According to AM05, Ba3Sr (Fm-3m) has a mean atomic volume of 58.7 Å³ per atom.
At the MEAM (force field) level, the Nb-Fe compound Nb5Fe (P4/mmm) ((001) in-plane biaxial strain of +1.6%) shows a mean atomic volume of 17.0 Å³ per atom.
According to r²SCAN, Ag3AuSe2 (R32) (+2% uniaxial strain along [11-20]) has a mean atomic volume of 22.4 Å³ per atom. Experiment gives unstrained Ag3AuSe2 (I4132) a volume of 20.52 Å³/atom (diffraction).
At the LAK level, Sr2HgP2 (I4/mmm) shows a mean atomic volume of 32.0 Å³ per atom.
At the AM05 level, the Ca-Ag-In compound CaAg2In (Fm-3m) shows a mean atomic volume of 21.0 Å³ per atom.
At the optB88-vdW level, the barium strontium palladium arsenide BaSrPd2As2 (P-3m1) shows a mean atomic volume of 25.1 Å³ per atom.
According to WC, the rubidium lithium zinc oxide RbLiZnO2 (P3m1) has a mean atomic volume of 13.4 Å³ per atom.
According to r²SCAN+D3(BJ), CdI2-type hafnium(IV) selenide has a mean atomic volume of 25.2 Å³ per atom.
At the r²SCAN+D4 level, RbAuH2I4 (I222) shows a mean atomic volume of 33.3 Å³ per atom.
At the mBEEF level, Rb5CuO2Te (P4/mmm) shows a mean atomic volume of 34.0 Å³ per atom.
According to rigid-ion Morse (force field), the magnesium zinc oxide MgZn5O6 (P-3m1) (+0.5% strain applied along the [0001] axis) has a mean atomic volume of 9.2 Å³ per atom.
At the rev-vdW-DF2 level, gallium monosulfide (R-3m) (-2% strain applied along the [11-20] axis) shows a mean atomic volume of 21.7 Å³ per atom. Experimentally, unstrained GaS (P63/mmc) has a volume of 21.57 Å³/atom (diffraction).
At the PBEsol level, Ag2In2SeS3 (C2) shows a mean atomic volume of 24.6 Å³ per atom.
At the PBEsol level, Ag6TeS6 (R-3m) shows a mean atomic volume of 20.2 Å³ per atom.
According to TM, Be3MgCd2Se6 (C2) has a mean atomic volume of 21.7 Å³ per atom.
At the HSE03 level, V2MoTi (Immm) shows a mean atomic volume of 14.4 Å³ per atom.
According to r²SCAN, the strontium cadmium oxide Sr2CdO3 (I4/mmm) has a mean atomic volume of 15.9 Å³ per atom.
At the PET-OMat-S (machine-learned potential) level, the tungsten aluminum oxide WAlO4 (Cmmm) (remark: doubtful: it relaxed to a cell whose proportions differ from the given one's by over 8%) shows a mean atomic volume of 10.6 Å³ per atom. In the lab, WAlO4 (C2/m) shows a volume of 9.78 Å³/atom (diffraction).
At the PBEsol level, ZrTiSi (P4/nmm) shows a mean atomic volume of 17.1 Å³ per atom.
According to PBEsol, Ta2VRu3Co3Pt3 (P-1) has a mean atomic volume of 13.4 Å³ per atom.
According to PBEsol, the indium tin antimonide InSnSb (P6_3mc) (-2.4% strain applied along the [0001] axis) has a mean atomic volume of 28.7 Å³ per atom.
According to vdW-DF2, the strontium silver silicide SrAg3Si2 (P6/mmm) has a mean atomic volume of 23.1 Å³ per atom.
According to MACE-MPA-0 (machine-learned potential), NiAs-type CrTe (P63/mmc) has a mean atomic volume of 23.3 Å³ per atom. As measured, CrTe (P63/mmc) has a volume of 21.31 Å³/atom (diffraction).
At the PBEsol level, germanium(IV) selenide (I-42d) ((110) in-plane biaxial strain of +3%) shows a mean atomic volume of 27.6 Å³ per atom.